DFT results

trigonal In₄Li₅ (space group P3̄m1), (0001) facet, d_slab = 8.8 Å | r2SCAN meta-GGA | theoretical band gap E_g: 0.0 eV
tetragonal Mg₄P₂Se (space group P4/mmm), P_Se (q = 0) defect, calculated in a cell of 28 atoms | PBE+D3(BJ) | average DOS within approximately ±0.4 eV of the Fermi level: 0.458 states/eV per atom
tetragonal As₂Cu₂Mg₃Te (space group P4/mmm), Va_Cu (q = 0) defect, calculated in a cell of 32 atoms | GGA-PBEsol | average outward relaxation of the first-neighbor shell around the defect: -0.037 Å | largest host-atom relaxation distance: 0.333 Å
rock-salt NbC (space group Fm-3m), (001) surface, 4.5 Å film | PET-OMat-S (machine-learned potential) | surface formation energy: 1.4 J m-2; vs measured: NbC (Fm-3m): mean surface energy 2.35 J/m²
monoclinic ordered Ga₀.₅Al₁.₅O₃ (space group Cm), Va_Al (q = 0) defect (site 3 of 3), calculated in a cell of 30 atoms | PBEsol+D3 | total spin magnetic moment of the cell: 3 μ_B | largest local spin magnetic moment μ_spin: 0.590 μ_B
fluorite-type SrCl2 (space group Fm-3m), (111) surface, 8.0 Å film | r²SCAN+rVV10+SOC | conduction band minimum below the vacuum level: 1.7 eV
monoclinic gallium(III) sulfide (space group Cc) | GGA-PBE | atomic volume: 23 Å³ per atom; vs measured: volume 21.34 Å³/atom (294 K, diffraction)
beta-quartz beryllium fluoride | GGA-PBEsol | atomic volume: 12 Å³ per atom; vs measured: volume 12.43 Å³/atom (diffraction)
rhombohedral HfO₃Pd (space group R3̄), (112̄0) facet, d_slab = 8.2 Å | r2SCAN meta-GGA (remark: doubtful: the cells may differ in a second way, such as a distortion that only some of them made, so their differences needn't come from the stated change) | IP: 6.1 eV
orthorhombic Si₆Ti₂W (space group C222), Ti_W (q = 0) defect, calculated in a cell of 36 atoms | GGA-PBEsol | average outward relaxation of the first-neighbor shell around the defect: -0.013 Å | largest host-atom relaxation distance: 0.029 Å
rhombohedral Sb₂Te₃ (antimony telluride) (space group R3̄m), 2D sheet, N = 2 layers | DFT-LDA | IP: 5.0 eV
tetragonal Ga₂Nb₃ (space group P4/mbm) | GGA-PBE | lattice parameter a: 6.945 Å | lattice parameter c: 3.515 Å | theoretical density: 8.191 g/cm³ | avg. NN distance r_NN: 2.593 Å | shortest interatomic contact: 2.492 Å; vs measured: a = 6.922, c = 3.5 Å (diffraction)
tetragonal HfO₈Si₂Sn (space group I4̄m2) | GGA-PBE | lattice parameter a: 6.621 Å | lattice parameter c: 6.055 Å
trigonal In₃P₂Sb (space group P3m1), (112̄0) facet, d_slab = 8.6 Å | HSE06 hybrid DFT | theoretical band gap E_g: 1.7 eV
InGaSb2, (11-20) film, about 9 Å thick, with As for the outermost Sb | DFT-LDA | IP: 5.0 eV
trigonal LaPd₅YZn₅ (space group P3m1), Zn_Pd (q = 0) defect (next to 3 La, 3 Pd and 6 Zn), relative to the pure elements, supercell of 36 atoms | GGA-PBE (remark: doubtful: it includes the strain energy of another functional's geometry) | ΔE_f: 0.8 eV
monoclinic GeSi₂ (space group C2/m), (001) facet, 13.5 Å thick hydrogen-passivated film | GGA-PBE | conduction band minimum below the vacuum level: 3.7 eV
In2Ga4ScAlO12 (space group P1) | GGA-PBE (remark: doubtful: it includes the strain energy of another functional's geometry) | energy of mixing ΔE_mix (reference states: InGa₂AlO₆ and InGa₂ScO₆, both in space group Cm): 1.872 meV per atom
triclinic Ge₂O₈SnZr (space group P1̄) | MACE-MPA-0 (machine-learned potential) (remark: doubtful: the cell and its end members may not have kept one structure) | energy of mixing ΔE_mix (reference states: SnGeO₄ and ZrGeO₄, both in space group P21/c): -1.369 meV per atom
trigonal AsGa₃NP (space group P3m1) | SevenNet-l3i5 (machine-learned potential) | E_form: -0.2 eV/atom
stishovite (SiO2) (space group P42/mnm), (110) surface, 12.0 Å film | HSE06@PBE | conduction band minimum below the vacuum level: 3.5 eV; vs measured: SiO2 (amorphous): electron affinity 0.9 eV (300 K, approximate)
tetragonal Bi₂OS₂ (space group P4/nmm), 2D sheet, N = 2 layers | optB86b-vdW | conduction band minimum below the vacuum level: 4.5 eV
HfZr3O8 (space group P-4m2) | GGA-PBEsol | theoretical maximum bandgap in the neighbourhood of the Fermi energy: 4.067 eV | theoretical energy gap between occupied and unoccupied states: 4.067 eV
trigonal AlAs₃GaIn (space group P3m1), (112̄0) facet, d_slab = 4.1 Å | r²SCAN+rVV10 | conduction band minimum below the vacuum level: 3.6 eV